Simulation summary

We ran DFT (r2SCAN) on BaNiO₂ (space group Cmcm, no. 63) and found that its bulk modulus is 85 GPa.
When Co₄Ir (space group I4/m, no. 87) is calculated with DFT (r2SCAN), the density ρ is 12.06 g cm⁻³, the cohesive energy per atom is 5.16 eV per atom and the DOS at the Fermi level is 0.69 per eV per atom.
We ran DFT (r2SCAN) on Pd₃Te₄ (space group C2/m, no. 12) (face: (1 0 0)) and found that its surface energy γ of the (100) face with its energetically favored termination is 0.23 J/m² and its electron work function ϕ of the (100) facet in its energetically favoured termination is 4.75 eV.
We ran the study of a defect (r2SCAN, along one configuration coordinate) on a Bi-for-Sn substitution (BiSn) in Cd₂SnSiP₄ (space group I4̄, no. 82) and found that its FWHM of the defect emission band at 300 K is 0.25 eV and its defect Huang-Rhys factor S is 4.7.
We ran the study of adsorption in HSE06 (starting from r2SCAN's structures) on La₆WO₁₂(0001) surface (space group R3̄, no. 148) and found that its ΔE_H* (HSE06) is 0.33 eV.
We ran DFT (PBEsol) on antiperovskite La₃AlN(211) surface and found that its γ_surf is 1.09 J/m².
We ran hybrid DFT (HSE06) on BeAl₂SiN₄ (space group I4̄2m, no. 121) and found that its theoretical electronic band gap is 4.69 eV.
We ran a learned potential, harmonic, on a structure that the potential relaxed and DFT didn't on La₂W₁₉O₅₇ (space group P1̄, no. 2) and found that its lowest Γ-point optical phonon frequency from a machine-learned potential (negative if imaginary) is -12 cm⁻¹, its MLIP highest zone-center phonon frequency without the non-analytical correction is 1008 cm⁻¹, its lowest cell-doubling zone-boundary phonon frequency (MLIP, imaginary modes shown as negative) is -55 cm⁻¹, its wavenumber of the largest imaginary mode from a machine-learned force field (written as negative, 0 if absent) is -55 cm⁻¹ and its maximum phonon frequency (machine-learning potential) is 1041 cm⁻¹.
As measured, MgAl2S4 (Pnma) has a band gap of 4.14 eV (single crystal, 300 K, optical energy gap). When MgAl2S4 (space group Imma) is calculated with DD-RSH-CAM, the theoretical electronic band gap is 3.09 eV.
We ran r2SCAN+rVV10 on Rb₂TeCl₄ (space group P4/mmm, no. 123) and found that its formation energy from the elements is -1.59 eV per atom.
We ran DFT (r2SCAN) on PdAg24Sn7 (space group Imm2) and found that its bulk modulus is 92 GPa.
When Nb₃Ga₂(211) surface (space group P4/mbm, no. 127) is calculated with DFT (r2SCAN), the E_vac − E_F is 4.35 eV.
When La₁₆ReO₁₆Se₃S₈(100) surface (space group Cm, no. 8) is calculated with DFT (r2SCAN), the γ_surf is 0.63 J/m².
Experimentally, the (110) surface of ZnS (F-43m) has an electron affinity of 3.8 eV ((110) face, photoemission ionisation energy minus band gap) and an ionisation energy of 7.5 eV ((110) face, photoemission). We ran r2SCAN+rVV10 on zinc blende ZnS(110) surface and found that its electron affinity (semilocal DFT) is 3.58 eV and its depth of the valence band maximum below the vacuum level in semilocal DFT is 6.31 eV.
We ran DFT (LDA) on the (110) surface of L10 TiGa (space group P4/mmm) and found that its E_vac − E_F is 4.29 eV.
When Nd₆OsO₁₂ (space group R3̄, no. 148) is calculated with DFT (r2SCAN), the formation energy from the elements is -3.17 eV per atom.